First-principles data

Within revPBE, MgCd4ZnO6 (#8) is found to have a volume per atom of 12.7 Å³ per atom.
Within DFT (PBE), Zr2SnPbH6 (#38) is found to have a volume per atom of 12.5 Å³ per atom.
Within AM05, wurtzite zinc telluride (#186) is found to have a volume per atom of 29.1 Å³ per atom. In the lab, it shows a volume of 27.59 Å³/atom (diffraction).
Within DFT (PBEsol), In2Ga2P3As (#8) is found to have a volume per atom of 23.2 Å³ per atom.
zinc oxide (ZnO) was studied in MACE-MPA-0+D3(BJ) (machine-learned potential), where its volume per atom equals 12.2 Å³ per atom. In the lab, it shows a volume of 11.90 Å³/atom (293 K, diffraction).
Within PET-MAD-S 1.6 (machine-learned potential), MoGeSi (Fdd2) is found to have a volume per atom of 14.1 Å³ per atom.
TaW (#65) was studied in r2SCAN meta-GGA, where its volume per atom equals 16.8 Å³ per atom.
TiRuGe (#129) was studied in MACE-MPA-0 (machine-learned potential), where its volume per atom equals 16.1 Å³ per atom.
BiSb5Te5Se (#156) was studied in DFT-LDA, where its volume per atom equals 30.5 Å³ per atom.
KNa3Cu4Mo4N8 (#119) was studied in PET-OMAD-S (machine-learned potential), where its volume per atom equals 15.0 Å³ per atom.
Ba2Sn (Pnma) was studied in DFT (PBE), where its volume per atom equals 44.8 Å³ per atom.
Within DFT (PBEsol), lutetium niobate (LuNbO4) (#141) is found to have a volume per atom of 13.9 Å³ per atom.